[HSE06] Li4NiPtSe4 in Cm, monoclinic: computed minimum vertical band gap = 2.286 eV
[r2SCAN] PbPo in F-43m, cubic: hole effective mass (harmonic mean over directions) = 0.347 mₑ
[HSE06] Hf6CN2 in P-31m, trigonal, -0.5% biaxial strain parallel to (10-10): mean atomic volume = 15.8 Å^3/atom
[HSE06] Co3AgAl4 in P3m1, trigonal, lattice parameters set to Co3CuAl4 values: computed band gap = 0.00 eV
[r²SCANh] RbZnAs in P63/mmc, hexagonal: computed minimum vertical band gap = 1.078 eV
[PET-MAD-S 1.6+D3(BJ) (machine-learned potential)] RbAuC2 in P4/mmm, tetragonal: mean atomic volume = 25.5 Å^3/atom
[r²SCAN+SOC] HfTiNbSn in P4mm, tetragonal, -1.6% biaxial strain parallel to (001): DOS within ~0.2 eV of E_F = 0.651 states/eV per atom, mean magnitude of the group velocity on the Fermi surface = 4.026 10⁵ m/s, strain energy = 6.489 meV/atom, mean biaxial stress (tension positive) = -3.286 GPa
[PBEsol] Pd2Si in P-62m, -1% biaxial strain in the (11-20) plane: computed band gap = 0.00 eV; vs experiment: unstrained Pd2Si (P-62m): band gap 0 eV (a metal, no gap)
[PBEsol+DMFT] RuNiCo6 in Pmm2, orthorhombic: computed band gap = 0.00 eV
[r²SCAN+rVV10] C2H8MnN2O4Te2 in P21/c, monoclinic, at 8 gigapascals: cell length a = 7.115 angstrom, b-axis lattice constant = 9.551 angstrom, cell length c = 6.050 angstrom, ρ = 3.587 g/cm^3, mean NN distance = 1.181 angstrom, average distance from the Mn site to its 6 nearest neighbors = 2.149 angstrom
[MACE-MPA-0 (machine-learned potential)] AuAl8 in I4/mmm: incompressibility = 86 GPa
[r2SCAN] half-Heusler TiPtGe, +2.4% biaxial strain parallel to (110), zero out-of-plane strain: hole effective mass (harmonic mean over directions) = 0.601 mₑ, strain energy = 22.79 meV/atom, mean biaxial stress (tension positive) = 8.188 GPa
[PBEsol] HoInSe2 in R-3m (remark: doubtful): cell length c = 22.14 angstrom
[WC] CdAl2O4 in R3m, rhombohedral: electron effective mass m* = 0.33 mₑ
[LDA] Tl2PdF3I in Amm2, orthorhombic: computed minimum vertical band gap = 0.640 eV
[PBEsol] PuFe2Si2 in I4/mmm, tetragonal (remark: not the ground state): DOS within ~0.4 eV of E_F = 2.131 states/eV per atom, highest spin moment of any atom = 4.554 μ_B
[HSE12s] YSc2S3 in P-3m1, trigonal: computed band gap = 0.00 eV
[LDA] RuPd3Ge4 in Pm, monoclinic, +3% biaxial strain parallel to (001), zero out-of-plane strain: DOS within ~0.2 eV of E_F = 0.425 states/eV per atom
[HSE06+D3] C6H4BClF3NO2 in C2/c, monoclinic: mean atomic volume = 12.1 Å^3/atom; vs experiment: volume 12.17 Å³/atom (120 K, diffraction)
[PBEsol] Mn2NiZnC in P4/mmm, tetragonal, parallel (FM) spin order: cell length a = 3.782 angstrom, cell length c = 3.760 angstrom, ρ = 7.596 g/cm^3, mean NN distance = 2.042 angstrom
[PET-OMat-S (machine-learned potential)] MoCo2Pt in I4/mmm, tetragonal, at 10 gigapascals: mean atomic volume = 12.5 Å^3/atom
[r²SCAN+D3(BJ)] Na2PdBr6 in R-3, rhombohedral: incompressibility = 18 GPa
[PBEsol] Cs2MgSnTe4 in I-42m, tetragonal: mean atomic volume = 37.9 Å^3/atom
[PBEsol] SrBi2S4 in Cmcm, orthorhombic: mean atomic volume = 25.6 Å^3/atom
[rev-vdW-DF2] V3S2Se4 in P3m1, trigonal, lattice parameters set to Mo3S2Se4 values: DOS within ~0.2 eV of E_F = 0.494 states/eV per atom, highest spin moment of any atom = 0.795 μ_B
[BEEF-vdW] NbS2 in P63mc, hexagonal: DOS within ~0.2 eV of E_F = 0.642 states/eV per atom
[r2SCAN] PbGe5 in P21/m, monoclinic: mean atomic volume = 25.6 Å^3/atom
[HSE06] La3ScPt4 in P4/mmm, tetragonal (remark: doubtful): DOS within ~0.2 eV of E_F = 0.556 states/eV per atom
[LDA] VN2S6 in R3, rhombohedral: DOS within ~0.2 eV of E_F = 0.419 states/eV per atom
[HSE06] Ir3Co4 in R3m, rhombohedral, +1% [1-100] uniaxial strain: DOS within ~0.2 eV of E_F = 0.406 states/eV per atom, spin polarization near the Fermi level = -14.85 %, highest spin moment of any atom = 2.210 μ_B
[MACE-MPA-0+D3(BJ) (machine-learned potential)] Sb4O2S2TeSe in P-1, P-1 order with 67% unlike pairs: total-energy difference E − E(ordered Cm) = 3.311 meV/atom
[PBEsol] TiNbGe2Si2 in C2, monoclinic, uniaxially strained by -2.4% along [010], zero transverse strain: DOS within ~0.2 eV of E_F = 0.270 states/eV per atom, strain energy = 8.915 meV/atom, axial stress under uniaxial loading (tensile positive) = -7.936 GPa